Computed values

* gas-phase reaction Ir(allyl)(cod) → Ir(allyl) + cod, cod: 1,5-cyclooctadiene: a collision-limit estimate on CCSD(T)//PBE0-D3(BJ) (remark: not checked against measurements) common logarithm of an upper bound on the high-pressure-limit rate constant in s⁻¹ at 200 °C -21.4, common logarithm of an upper bound on the high-pressure-limit rate constant in s⁻¹ at 300 °C -14.2, common logarithm of an upper bound on the high-pressure-limit rate constant in s⁻¹ at 400 °C -9.2
* reaction [Cu(H<sub>2</sub>O)<sub>6</sub>]²⁺ + HS⁻ ⇌ [Cu(HS)(H<sub>2</sub>O)<sub>4</sub>]⁺ + 2 H<sub>2</sub>O in aqueous solution, ligand, in any protonation state: sulfide: ωB97M-V/SMD//B3LYP-D4 with no outer waters (remark: this method missed its lab check; the method's mean absolute error on like measurements is 8.1 log units) log10 K<sub>assoc</sub> at T = 25 °C 16.1, ΔG° of reaction at 25 °C -91.6 kJ/mol
* the gas-phase dissociation NbF5(AsH3) → NbF5 + AsH3: r2SCAN-D4//ωB97X-D3(BJ) (remark: not checked against measurements) D_0 0.34 eV
* aqueous half-reaction [Fe(H3SiO4)(H2O)5]²⁺ + e⁻ ⇌ [Fe(H3SiO4)(H2O)5]⁺, ligand, in any protonation state: silicate: ωB97M-V/SMD//B3LYP-D4 with 12 explicit outer waters (remark: the method's mean absolute error on like measurements is 0.19 V) standard reduction potential E° versus the standard hydrogen electrode 0.72 V
* dried amorphous SiO<sub>2</sub> substrate with exposed, strained silicon sites and 1.4 × 10¹⁴ free OH groups per cm², N atom (in C4H10N; bonded to 2 C, and to Si of the surface) of reacted SiH2(NEt2)2 (split into C4H12NSi (on O) and C4H10N (on Si)), areal coverage of 0.69 per square nanometer: HSE06 ΔSCF on r2SCAN+rVV10 geometries (remark: its lab check passed, but had no case like this; one small patch, and a learned potential made the glass; the surface is metastable, as it has a lower form; other products may be lower) N 1s XPS peak position on a binding-energy scale zeroed at the adsorbate-free surface's vacuum level and calibrated with one measured line 403.98 eV
* free-standing (-111) slab of monoclinic (P21/c) HfO<sub>2</sub> with 3 cation layers, 4 O per face in a 44 Å² surface unit cell, each replaced with 2 F: one-shot HSE06 on r2SCAN+rVV10 orbitals and geometries (remark: this method missed its lab check; the k-mesh can miss a band edge) ionisation energy I from bulk E<sub>v</sub> (mean of top and bottom faces) 10.60 eV
* h-BN-like AlN with 6.25% Zr and 2.08% compensating vacancies on the cation sublattice, constrained to be planar, zero stress, one Al<sub>44</sub>Zr<sub>3</sub>N<sub>48</sub> special quasirandom structure (SQS): r2SCAN+rVV10 (remark: not checked against measurements) a lattice parameter 3.324 angstrom, lattice constant c 4.181 angstrom
* perovskite polymorph of GdScO<sub>3</sub>, (001)-oriented film under +1% biaxial strain, space group P21/m: PBEsol (remark: not checked against measurements; 4f levels left out) computed band-gap energy 4.5 eV
* the reaction Ru(Me-amd)(CO)* → Ru(Me-amd)* + CO* on Ru/Si-terminated CsCl-type RuSi(110), Me-amd: N,N'-dimethylacetamidinate: harmonic transition-state theory on r2SCAN+rVV10//rev-vdW-DF2 (remark: the same calculation in rev-vdW-DF2 missed its lab check on barriers) decadic logarithm of the forward rate coefficient in s⁻¹ at 200 °C 2.1, decadic logarithm of the forward rate coefficient in s⁻¹ at 300 °C 3.9, decadic logarithm of the forward rate coefficient in s⁻¹ at 400 °C 5.2, 300 °C reverse rate constant per site at unit coverages, log10(k/s⁻¹) 8.5
* free-standing (011) slab of polar orthorhombic (Pca21) Hf<sub>0.5</sub>Zr<sub>0.5</sub>O<sub>2</sub> with 8 cation layers, 3 H<sub>2</sub>O adsorbed for every 37 Å² of each face, alternately stacked Hf and Zr planes, polar direction parallel to c: r2SCAN+rVV10 (remark: not checked against measurements) average bond length of 3-fold coordinated O at the negative polar surface 2.07 angstrom, ⟨q<sub>Bader</sub>⟩ of O bound to 3 cations at the P− face -1.29 e, mean bond distance to the cation for 1-coordinate OH on the negatively polarised face 2.06 angstrom, average net Bader charge of 1-fold cation-coordinated OH at the negative polar surface -0.66 e, d<sub>avg</sub>(OH–cation) for 2-fold coordination at the negative polar surface 2.16 angstrom, mean Bader charge on OH bonded to 2 cations at the negative polar face -0.70 e
* c-In<sub>2</sub>O<sub>3</sub>, native O interstitial, charge -1, spin 1/2, about C1 symmetry, nucleus: O with 4 In at 2.10 to 2.42 Å and 1 O at 2.23 Å, 2.23 Å from the atom with the most spin: HSE06 (remark: this charge is never the stable one) ¹⁷O isotropic hyperfine coupling constant -72.9 MHz, A<sub>dip</sub>(¹⁷O) (A∥ = A<sub>iso</sub> + 2A_dip) -43.3 MHz, ¹⁷O quadrupole coupling constant -3.55 MHz, η<sub>EFG</sub> 0.41, site spin magnetisation (Voronoi-cell integration) 0.259 electrons, atomic s spin population ρ<sub>s</sub> (PAW sphere) 0.011 electrons
* isolated Al<sub>2</sub>O<sub>3</sub>(100) slab of 8 cation layers built from the θ phase (C2/m), orientation given in the axes of a 11.8 × 2.9 × 5.6 Å cell, both faces clean: r2SCAN+rVV10 (remark: not checked against measurements; the k-mesh can miss a band edge) χ (bulk CBM, two-surface average) 1.47 eV
* Σ5 (310)[001] symmetric tilt grain boundary in fcc Rh: PBEsol (remark: the same calculation in r2SCAN missed its lab check) specific grain boundary energy 1.631 J/m²
* one Ti atom on a perfect, vacancy-free 1H-WSe<sub>2</sub> ML sheet (freestanding): rev-vdW-DF2 on r2SCAN+rVV10 geometries (remark: not checked against measurements; a trap on the path costs more to leave; the highest hop lies on one face, not in the crossing; assumes that the spin changes freely) E<sub>b</sub> for penetration through the sheet, from the landing site 0.41 eV
* hafnium-alloyed rutile TiO<sub>2</sub> containing 1 Hf in place of Ti per 8 formula units, (110) thin film at an equibiaxial strain of -2%, C2/m phase, axes of the rutile prototype with a ≤ b: PBEsol (remark: not checked against measurements; for one orientation of the dopants) unit cell parameter a 4.617 angstrom, b 4.617 angstrom, lattice parameter c 2.917 angstrom, V<sub>f</sub>.u. 31.08 Å³, largest departure of a unit-cell angle from 90° 1.3 deg
* oxygen vacancy in amorphous indium–gallium–zinc oxide (In:Ga:Zn atomic ratio 1:2:1), model 7 (171 atoms/cell), Fermi level at E<sub>C</sub>, reservoir ½O<sub>2</sub>: HSE06 (remark: a learned potential made the glass; not checked against measurements) formation energy at the most stable site in charge state +2 2.21 eV, formation energy at the most stable site in charge state 0 2.51 eV
* ordinary Ga–O bond in the vicinity of the interface of amorphous HfO<sub>2</sub> on amorphous InGa<sub>3</sub>Zn<sub>2</sub>O<sub>8</sub>, 1.6 Å into the amorphous InGa3Zn2O8 from interface 2, total charge 0, reaction: Ga-O + H2O → Ga-OH + H-O: HSE06 (remark: one path at one site in one model; not checked against measurements) E<sub>IS</sub> relative to neutral site + H<sub>2</sub>O(g) -0.13 eV, relative energy of the transition state (zero: separated neutral site and H<sub>2</sub>O gas molecule) 2.07 eV, ΔE<sub>FS</sub> vs. neutral site + H<sub>2</sub>O(g) 0.07 eV
* gaseous La(OH)2⁺, singlet, cation of: dihydroxolanthanum: ωB97X-D3(BJ) charge on the La atom from Hirshfeld population analysis (HPA) 1.48 e, net Hirshfeld charge per coordinated OH group -0.24 e
* Si-N bond breaking by H2O (aqueous, Si3N4 cluster model Si(NH<sub>2</sub>)<sub>3</sub>-NHSiH<sub>3</sub>), in neat water with 3 additional explicit waters, associative route: ωB97M-V/C-PCM//B3LYP-D4 (remark: this method missed its lab check; the change with temperature is unreliable; ωB97M-V's Si-N barriers are far below those from measured etch rates) log10 k (Eyring, per bond, k in s⁻¹, 80 °C, pure water) -0.4, log10 k (Eyring, per bond, k in s⁻¹, 160 °C, pure water) 0.6
* vacant O site in amorphous In–Zn oxide (In:Zn = 1:5), model 3 (150 atoms/cell), Fermi level at E<sub>C</sub>, reservoir ½O<sub>2</sub>: DD-PBE0 (remark: a learned potential made the glass; not checked against measurements; corrected for the glass's own relaxation) formation energy at the most stable site in charge state +2 2.53 eV
* reactant-complex minimum on the gas-phase potential energy surface for MoO<sub>2</sub>Br<sub>2</sub> + Si(NH<sub>2</sub>)(OSiH<sub>3</sub>)<sub>3</sub> → MoO<sub>2</sub>(NH<sub>2</sub>)Br + SiBr(OSiH<sub>3</sub>)<sub>3</sub>, singlet; second reactant: a molecular model of an amino group on oxide; surface modeled: silicon oxynitride: r2SCAN-D4//ωB97X-D3(BJ) (remark: not checked against measurements) H(298 K) − ΣH(free reactants, 298 K) -64.5 kJ/mol
* surface reaction SiI<sub>3</sub>OCH(CH<sub>2</sub>N(CH<sub>3</sub>)<sub>2</sub>)(CH<sub>3</sub>)(ads) → dmap(ads) + SiI<sub>3</sub>(ads) on Ni/Si-terminated NiSi(111), dmap: 1-dimethylamino-2-propoxide: r2SCAN+rVV10//rev-vdW-DF2 (remark: not checked against measurements) energy change of the surface reaction, each species adsorbed on its own -1.24 eV
* polar orthorhombic (Pca2_1) HfO<sub>2</sub>, Ce on 12.5% of cation sites, dopants filling adjacent cation planes in turn, planes normal to the polar phase's c axis, free of stress, Hf<sub>28</sub>Ce<sub>4</sub>O<sub>64</sub> per cell, easiest unconstrained route found for 180° polarization switching in 32 formula units: r2SCAN+rVV10 (remark: not checked against measurements) ferroelectric switching barrier 49.1 meV per formula unit
* B-Ta2O5 (space group C2/c), interstitial W: DD-RSH-CAM (remark: a lower state may be missing; a further charge may be stable; this method missed its lab check) most positive stable charge state 6 e, lowest stable charge state 0.00 e
* Co(cyclo[CCHCHCHCH])(CO)2 adsorbed on Co/Si-terminated CoSi2(110): rev-vdW-DF2 Bader charge on the adsorbate (net) -1.09 e, work function shift on adsorption at 1 adsorbate per 1.62 nm² -0.24 eV, wavenumber of the stiffest harmonic adsorbate mode 3152 1/cm
* rutile GeO<sub>2</sub> (space group P4<sub>2</sub>/mnm), N-on-O substitution, charge 0, spin 1/2, about C2v symmetry, nucleus: N with 3 Ge at 1.91 to 1.93 Å, part of the defect and with the most spin: r2SCAN on HSE06 geometries (remark: in a test radical the isotropic part was over 25% off the all-electron value) ¹⁴N isotropic hyperfine coupling constant 61.0 MHz, dipolar hyperfine coupling T of ¹⁴N (A∥ = A<sub>iso</sub> + 2T) 42.0 MHz
* NbN (space group P-6m2): r2SCAN incompressibility 332 GPa; vs expt.: NbN (hexagonal epsilon, P63/mmc): bulk modulus = 373 GPa (ceramic, 300 K, ultrasonic measurements)
* 4H-SiC, vacancy on the C sublattice adjacent to Si on the C site, 4H polytype, charge +1, spin 1/2, on the quasi-cubic site of C and the quasi-cubic site of C, about C1 symmetry, nucleus: Si with 3 C at 1.85 to 1.89 Å, 3.2 Å from the atom with the most spin: HSE06 (remark: the isotropic part lacks core polarization) ²⁹Si isotropic hf coupling (A<sub>xx</sub> + A<sub>yy</sub> + A<sub>zz</sub>)/3 -86.0 MHz, anisotropic part b of the silicon-29 hyperfine interaction (where A∥ = a + 2b) -18.5 MHz
* clean Si(100)-p(2×2) surface with asymmetric dimers, reacted GaMe3 (split into C2H6Ga (on Si) and CH3 (on Si)), areal coverage of 0.85 per square nanometer: r2SCAN on r2SCAN+rVV10 geometries (remark: other products may be lower) change in the vacuum energy level from the adsorbate-free to the adsorbate-covered surface -0.56 eV
* Si–N bond cleavage by F⁻ in the silicon nitride cluster model Si(OH)<sub>3</sub>-NHSiH<sub>3</sub> in aqueous solution, explicit solvation by 3 further H2O, 1 mol dm⁻³ etchant, by an associative mechanism: DLPNO-CCSD(T)/CBS//B3LYP-D4 plus ωB97M-V/SMD solvation (remark: this method missed its lab check; the change with temperature is unreliable; ωB97M-V's Si-N barriers are far below those from measured etch rates) log₁₀(k<sub>TST</sub>/s⁻¹) per bond (80 °C, [etchant] = 1 M) 0.7
* gas-phase reaction [AlBr3]2 → 2 AlBr3: a collision-limit estimate on ωB97M-V//PBE0-D3(BJ) (remark: not checked against measurements) common logarithm of an upper bound on the high-pressure-limit rate constant in s⁻¹ at 200 °C 5.9, common logarithm of an upper bound on the high-pressure-limit rate constant in s⁻¹ at 300 °C 8.2, common logarithm of an upper bound on the high-pressure-limit rate constant in s⁻¹ at 400 °C 9.8
* single gas-phase pair of neutral W and Ir atoms, lowest-energy spin-unrestricted solution found: scalar-relativistic r2SCAN mean-square total spin ⟨S²⟩ at a distance of 1 Å 3.76, mean-square total spin ⟨S²⟩ at a distance of 1.1 Å 3.80, mean-square total spin ⟨S²⟩ at a distance of 1.2 Å 3.76, mean-square total spin ⟨S²⟩ at a distance of 1.3 Å 3.76, mean-square total spin ⟨S²⟩ at a distance of 1.4 Å 3.76, mean-square total spin ⟨S²⟩ at a distance of 1.5 Å 3.76